Crystal & Symmetry & Case & experimental value & Functional & Volume per atom [Å^3/atom] \\
\hline
TlNbB2O6 & Pna21 & - & volume 13.69 Å³/atom (diffraction) & r2SCAN meta-GGA & 13.7 \\
lanthanum molybdenum nitride (LaMoN3) & Pna21 & - & - & r2SCAN meta-GGA & 13.1 \\
zinc titanium oxide (Zn3Ti2O7) & Cmc21 & - & - & r2SCAN meta-GGA & 10.2 \\
ThRu3 intermetallic & P4/mbm & - & - & r2SCAN meta-GGA & 17.9 \\
TaSiAs & P4/nmm & - & volume 16.03 Å³/atom (diffraction) & r2SCAN meta-GGA & 15.6 \\
tantalum telluride (Ta2Te3) & C2/m & - & volume 25.83 Å³/atom (diffraction) & r2SCAN+D4 & 26.8 \\
Ca8Cd2As2S7 & R-3m & - & - & r2SCAN+rVV10 & 23.2 \\
HfZrO2S2 & P21 & - & - & r2SCAN meta-GGA & 15.4 \\
AgIn27As27I & R3 & - & - & HSE06 hybrid DFT & 28.8 \\
Cs4TlPb2BiF12 & R-3 & - & - & PBE0 & 23.5 \\
Lu2Si2O7 & C2/m & - & volume 12.51 Å³/atom (293 K, diffraction) & r2SCAN meta-GGA & 12.6 \\
actinium oxide (AcO) & F-43m & - & - & r2SCAN+rVV10 & 25.2 \\
calcium bismuth iodide (Ca2BiI) & R-3m & - & - & r2SCAN+rVV10 & 35.1 \\
Sb3TeSe3 & I-43m & - & - & r2SCAN+rVV10 & 29.2 \\
NaSr2SbO4 & Pmn21 & - & - & r2SCAN meta-GGA & 16.4 \\
double perovskite La2MgGeO6 & - & - & - & r2SCAN+U & 11.7 \\
mercury gallium sulfide (Hg2Ga2S5) & C2 & - & - & r2SCAN meta-GGA & 23.6 \\
Si & I-43m & - & Si (Fd-3m): volume 20.02 Å³/atom (298 K, diffraction) & r2SCAN meta-GGA & 22.1 \\
actinium iron gallium oxide (Ac4FeGa3O12) & R-3c & - & - & r2SCAN+U & 12.4 \\
Zr15WO9N16 & R3 & - & - & r2SCAN meta-GGA & 12.7 \\
hafnium manganese arsenide (HfMnAs) & Pnma & - & - & r2SCAN meta-GGA & 15.9 \\
Sc2HfTaN4 & P4/mmm & - & - & r2SCAN meta-GGA & 11.1 \\
Li3La(CN2)3 & R3c & - & - & r2SCAN meta-GGA & 13.4 \\
Li24MgZn7P4 & P3m1 & - & - & r2SCAN meta-GGA & 14.3 \\
copper zinc hafnium sulfide (Cu2ZnHfS4) & I-42m & - & - & HSE06 hybrid DFT & 20.2 \\
SeO2 & Pbca & - & SeO2 (P42/mbc): volume 14.65 Å³/atom (173 K, diffraction) & r2SCAN+rVV10 & 14.0 \\
WO3 & P6 & - & WO3 (P21/c): volume 13.22 Å³/atom (diffraction) & r2SCAN meta-GGA & 14.3 \\
Zr12BC6N5 & P-3m1 & - & - & GGA-PBEsol & 12.5 \\
Pd2CuHg2 intermetallic & Cmmm & - & - & r2SCAN meta-GGA & 17.1 \\
gallium aluminum telluride (GaAlTe2) & Cm & nonmagnetic calculation & - & r2SCAN+rVV10 & 31.4 \\
Sc2Hf3CN4 & I4/mmm & - & - & r2SCAN meta-GGA & 11.7 \\
molybdenum copper indium phosphide (MoCuIn26P26) & R3m & - & - & r2SCAN+rVV10 & 24.9 \\